{"compound": "Ba2SrTeO6", "space_group": "C2/m", "method": "an estimate of Ce³⁺'s light (r²SCAN+U ΔSCF and a learned potential's force constants)", "predicted Stokes shift ΔS of the Ce³⁺ activator [eV]": 0.35, "estimated FWHM of each of the two Ce³⁺ emission bands at 300 K [meV]": 271}
{"compound": "Na3Sr9Rh2", "space_group": "P-3m1", "method": "r²SCAN", "E_f [eV atom⁻¹]": -0.12}
{"compound": "Nb6ReAu", "space_group": "Pm-3", "method": "r²SCAN", "shear modulus of elasticity [GPa]": 90, "E-modulus [GPa]": 237}
{"compound": "struvite-type RbMgAsO₄·6H₂O", "method": "HSE06+D3", "total magnetic moment per atom [μB/atom]": 0.00}
{"compound": "AgIn₂AsS₂", "space_group": "I4̄m2, no. 119", "method": "r²SCAN", "calculated E_gap [eV]": 0.26}
{"compound": "CsCl-type LaMg", "method": "r²SCAN", "shear modulus of elasticity [GPa]": 21, "E-modulus [GPa]": 52}
{"compound": "Ca₂RhZn₆", "space_group": "P3̄m1, no. 164", "method": "r²SCAN", "bulk modulus [GPa]": 71}
{"compound": "ZnO (101̄0) surface", "system": "sites: 1", "method": "the study of adsorption in the RPA (on RPBE's orbitals and r²SCAN's structures)", "ΔE_H* (RPA) [eV]": 0.58}
{"compound": "ζ-Cu₁₀Sb₃", "method": "r²SCAN", "density ρ [g cm⁻³]": 9.00, "E_compound − E_competing phases [meV atom⁻¹]": 86, "atomisation energy per atom [eV atom⁻¹]": 3.50, "DOS at E_F [per eV per atom]": 0.21}
{"compound": "orthorhombic ZnSnN₂ (100) surface", "space_group": "Pna2₁, no. 33", "method": "r²SCAN+rVV10", "surface formation energy [J/m²]": 1.86}
{"compound": "MgCl₆", "space_group": "C2/m, no. 12", "method": "the RPA on the rivals' mixture (on r²SCAN's orbitals)", "energy relative to the competing phase assemblage in the random-phase approximation [meV atom⁻¹]": 3}
{"compound": "BiPdS (201) surface", "space_group": "P2₁3, no. 198", "method": "RPBE", "work function [eV]": 4.52}